| Crystal | Space group | Case | Functional | Result | expt. |
|---|---|---|---|---|---|
| GaSc5S4 | I4/m | - | r²SCAN | volume per atom 18 Å3/atom | - |
| GaScS3 | Cmc2_1 | - | HSE06+D3 | computed direct gap Eg^dir 2.55 eV; density 3.49 g/cm3; decomposition energy (negative if stable) 112 meV atom⁻¹ | - |
| Sn8Ba3Li4 | C2/m | - | r²SCAN | shear modulus G 22 GPa; elastic modulus (E) 55 GPa | - |
| Zr6CoBi2 | P-62m | - | Eliashberg theory (on r2SCAN's linear response, with PBEsol's spin-orbit correction) | λ⟨ω²⟩ (r2SCAN, with any SOC correction) 120 meV²; α²F-weighted log-average phonon energy from r2SCAN, including any correction for SOC 12.8 meV | - |
| RhGdTe | F-43m | (2 1 0) surface | r²SCAN | specific surface energy 1.0 J m⁻² | - |
| calcium ferrite-type CaAl2O4 | Pnma | - | first-order quasi-harmonic phonons in HSE06 (with r2SCAN's k-mesh correction) | HSE06 volume at 300 K including vibrational effects 9.50 Å3/atom; degree of cancellation of the positive part of the thermal expansion by negative-γ phonon modes at 300 K with the HSE06 hybrid functional 0.00 % | CaAl2O4 (P21/c): volume 12.73 Å³/atom (diffraction) |
| GaInAu2O4 | P-3m1 | start: HSE06 | GW (G₀W₀@HSE06) | computed band-gap energy 1.5 eV | - |
| LiYF4 | I41/a | no spin | r2SCAN+U | volume per atom 12 Å3/atom | LiYF4 (I41/a): volume 11.93 Å³/atom (diffraction) |
| GaLiTeS | I2_12_12_1 | - | perturbation theory (r2SCAN) | ε_inf specified in the AMSET settings 5.8 | - |
| Ga4GeSb2Se | I-42m | temperature: 300, mass of: Se, mass: 127.6 | Boltzmann equation in r2SCAN+rVV10, with Se's mass set to 127.6 | r2SCAN Boltzmann-transport lattice thermal conductivity κ_lat at 300 K, averaged over x, y and z, with the mass of one element artificially changed 10.93 W/m·K; lattice thermal conductivity along the most conductive direction at 300 K (BTE, r2SCAN, atomic mass of one element changed) 10.98 W/m·K; smallest principal component of the lattice thermal conductivity tensor at 300 K from the Boltzmann transport equation with r²SCAN and a modified mass for one element 10.83 W/m·K; κ_lat anisotropy ratio (max/min) at 300 K from the r2SCAN phonon BTE with mass substitution on a single element 1.01; mean phonon thermal conductivity of the isotopically pure crystal at 300 K from the Boltzmann transport equation in r2SCAN, with the mass of one element altered 11.10 W/m·K; mean phonon Γ/ω at 300 K (r2SCAN BTE, atomic mass of one species altered) 0.99 % | - |
| Cu2HgSiSe3S | Cm | temperature: 300, mass of: Se, mass: 127.6 | Boltzmann equation in r2SCAN+rVV10, with Se's mass set to 127.6 | off-diagonal share of the phonon thermal conductivity at 300 K from r2SCAN Boltzmann transport with one atomic species assigned a different mass 7.47 %; r2SCAN BTE 4ph share of heat-carrying phonon scattering at T = 300 K with mass substitution on one element 24.7 %; mean free path above which phonons carry half of the heat at 300 K (Boltzmann transport equation, r²SCAN, altered mass for one element) 34.4 nm; lattice thermal conductivity along the a axis at 300 K from the Boltzmann transport equation in r2SCAN with the atomic mass of one element changed 1.49 W/m·K; κL along b at 300 K (r2SCAN, phonon BTE, modified mass for one element) 1.43 W/m·K; phonon thermal conductivity in the c direction at 300 K from the BTE with r2SCAN force constants and one element assigned a different mass 1.26 W/m·K | - |
| Sr3Si9B36C | R3m | - | r2SCAN, for one domain at 0 K | absolute value of the piezoelectric charge constant d33 along the c axis 0.0 pC/N | - |